DFT results

With r²SCAN, we obtain for a (10-12) slab of hexagonal InBO3 (indium(III) borate) [P6_322] a surface energy σ of 1.1 J/m2.
With r2SCAN+rVV10, we obtain for CdZnIn2Ga2Sn2As4P4 [P1] (no spin) a calculated energy band gap of 0.8 eV.
Calculations on triclinic Be8Zn2Se7S3 [P1] with r2SCAN+rVV10, without spin-orbit coupling, over all directions yield an electron effective mass of 0.41 m0.
Calculations on orthorhombic TiHfN (111) [Pmn2_1] with r²SCAN yield a surface energy σ of 2.2 J/m2.
Calculations on tetragonal Co2UB2 [I4/mmm] with GGA-PBEsol yield a bulk elastic modulus of 244 GPa.
With r²SCAN, we obtain for cubic Sr3AsBr3 (210) [Pm-3m] a surface energy σ of 0.5 J/m2.
Calculations on the (20-21) surface of HfTiN2 [P63/mmc] with r²SCAN yield a surface energy σ of 2.2 J/m2.
Calculations on Bi7Ta3O18 [P1] with HSE06 yield a calculated lowest direct bandgap of 3.88 eV and a calculated energy gap including spin-orbit interaction of 3.32 eV.
Calculations on monoclinic Sr3P2 (tristrontium diphosphide) [C2/m] with r²SCAN yield a ΔHf of -1.3 eV per atom. Measurements on Sr3P2 (phase not stated) find a formation enthalpy of -152 kcal/mol, or -1.32 eV/atom (298 K).
With an estimate of Ce³⁺'s light (r2SCAN+U ΔSCF and a learned potential's force constants, scaled to measurement), we obtain for Ba7AgGa5Se15 [P31c] an estimated Ce³⁺ 5d→4f emission energy of 2.70 eV.
With r²SCAN, we obtain for trigonal Be2TaC2 [P-3m1] a shear modulus μ of 241 GPa and a Young's modulus (Y) of 553 GPa.
Calculations on tetragonal AlAg2BSe4 [I-4] with HSE06 yield an atomic volume of 22 A^3/atom.
With r²SCAN, we obtain for trigonal Ir2SrO6 [P-31m] (remark: the magnetic order is undecided) a net spin moment of 0.0 μB per atom.
With r²SCAN, we obtain for GeOsSe [Pmn21] a net spin moment of 0.0 μB per atom.
With r²SCAN, we obtain for hexagonal TiBe2N2 [P6_3/mmc] a net spin moment of 0.0 μB per atom.
Calculations on a neutral N vacancy defect (Vac_{N}) in rhombohedral Nb3Ta3Ti26N32 [R3m] (under nitrogen-rich conditions) with r²SCAN yield a formation enthalpy of 2.1 eV.
With r²SCAN, we obtain for FeSiAsP [Pnma] a ΔHf of -0.2 eV per atom.
Calculations on RbSr5Cr8P8 [P4/mmm] with r2SCAN+rVV10 yield a lowest energy among non-FM spin configurations, referenced to FM of -184 meV per magnetic atom.
Calculations on tetragonal VNbO5 [P4/n] with HSE06 yield a calculated energy band gap of 3.3 eV.
Calculations on BaHfN2 [P4/nmm] with G0W0@r2SCAN yield a bandgap calculated with G0W0 of 2.48 eV. When it is measured, the band gap is 2.17 eV (polycrystal, optical absorption edge).
With r²SCAN, we obtain for monoclinic SnSiO3 [P2/c] a ΔHf of -2.3 eV per atom.
With r²SCAN, we obtain for orthorhombic TaYN2 (011) [Pnma] a work function Φ of 2.4 eV.
Calculations on FeCuGa2 [Fm-3m] with r²SCAN yield a ΔHf of 0.0 eV per atom.
With r2SCAN+rVV10, we obtain for Li4ZnGe2Te3S4 [C2] a net spin moment of 0.0 μB per atom.
With HSE06, we obtain for KGdO2 [R-3m] a calculated lowest direct bandgap of 5.34 eV and a calculated energy gap including spin-orbit interaction of 5.25 eV.
With r2SCAN+rVV10, we obtain for monoclinic Li2Rb3SiAs3 (001) [C2/m] a semilocal IP of 1.64 eV and an E_vac − E_CBM (semilocal DFT) of 0.01 eV.
Calculations on K8Sr8Sn8HCl39 [P1] with r2SCAN+rVV10 yield a net spin moment of 0.0 μB per atom.
With r2SCAN+rVV10, we obtain for orthorhombic Co3O5C [Amm2] a calculated lowest direct bandgap of 0.54 eV.
With r2SCAN+rVV10, we obtain for monoclinic Re3W2O2N8H5 [Cm] a decomposition energy ΔEd (compound minus competing phases) of 7 meV atom⁻¹.
Calculations on orthorhombic MnTiSb [Pnma] with r²SCAN yield a largest atomic magnetic moment of 3.46 μ_B, a saturation magnetic polarisation Js of 0.43 T, an unsigned degree of spin polarisation at EF of 57 % and a lowest energy among non-FM spin configurations, referenced to FM of 81 meV per magnetic atom.
Calculations on orthorhombic V2TeO7 [P2_12_12_1] with r²SCAN yield an atomic volume of 17 A^3/atom.
With r²SCAN, we obtain for the (10-11) surface of YCu2 [P6/mmm] a r2SCAN-calculated energy of nondissociative adsorption of CH4 of -0.16 eV.